Computed values

## CuS2Y (C2/m, No. 12)
HSE06 results
volume: 20.8 Å³/atom
lab value: CuS2Y (Pnma): volume = 21.06 Å³/atom (diffraction)

## Cd2HgSe4Zn (Ima2, No. 46)
Stillinger-Weber (force field) results
volume: 26.5 Å³/atom